Calculated properties

[r²SCAN] HfCoNiSi₃ (space group R3m), +1.5% equibiaxial strain in (0001): calculated band gap Eg = 0.00 eV
[r2SCAN+rVV10] Ni₄AgSn₂Sb (space group I4/mmm): calculated band gap Eg = 0.00 eV
[PBE0] RbYbSe₂ (space group P6₃/mmc) (remark: 4f levels left out): calculated band gap Eg = 3.57 eV
[r2SCANh] Cd4SSe3 (space group Pmm2), on the lattice of Hg4SSe3: calculated band gap Eg = 1.59 eV
[PBEsol] V₂CrMo₃Mn₆ (space group I4mm): calculated band gap Eg = 0.00 eV
[LDA (VWN)] h-boron nitride: calculated band gap Eg = 3.37 eV [experiment: optical gap = 5.9 eV (hexagonal (hBN), electron energy loss spectroscopy)]
[HSE06] AgCuZnSnSe₄ (space group C2), ordered I4̄ structure: calculated band gap Eg = 0.90 eV [experiment: AgCuZnSnSe4 (alloy, I-4): band gap = 1.12 eV (film)]
[BEEF-vdW] La₄AgZn₂Al (space group C2/m), ordered R3̄m structure: calculated band gap Eg = 0.00 eV